Computed values

DFT (PBE) gives trigonal Pb1 Se1 Sn2 Te2 (P3m1) (remark: without LO-TO splitting) a highest zone-center phonon of 135 cm⁻¹.
Experiment gives BN (hexagonal, AA' stacking, P63/mmc) a highest zone-centre phonon of 1366 cm⁻¹ (Raman spectroscopy). rev-vdW-DF2 predicts that BN (Fmm2) (remark: without LO-TO splitting) has a highest zone-center phonon of 1342 cm⁻¹.
MACE-MPA-0 (machine-learned potential) gives orthorhombic Mo1 N2 W1 (Pmm2) (remark: without LO-TO splitting) a highest zone-center phonon of 631 cm⁻¹.
PET-MAD-S 1.6 (machine-learned potential) predicts that orthorhombic In1 Sn4 (Ccce) (remark: without LO-TO splitting) has a highest zone-center phonon of 141 cm⁻¹.
DFT (PBE) gives CuPt-ordered InGaSb2 (under 4 GPa) (remark: without LO-TO splitting) a highest zone-center phonon of 222 cm⁻¹.
Measurements on unstrained SiO2 (P41212) find a highest zone-centre phonon of 1196 cm⁻¹ (powder, infrared spectroscopy). Tersoff (force field) predicts that alpha-cristobalite SiO2 (P41212) (+2% uniaxial strain along [001]) (remark: without LO-TO splitting) has a highest zone-center phonon of 1232 cm⁻¹.
Experiment gives unstrained BaS (Fm-3m) a highest zone-centre phonon of 150 cm⁻¹ (infrared reflection TO mode). PBE+D3 gives BaS (P63/mmc) (+2.4% uniaxial strain along [1-100], other dimensions held) (remark: without LO-TO splitting) a highest zone-center phonon of 224 cm⁻¹.
DFT (PBEsol) predicts that monoclinic Ge4 Si7 Sn1 (Cm) (remark: without LO-TO splitting) has a highest zone-center phonon of 479 cm⁻¹.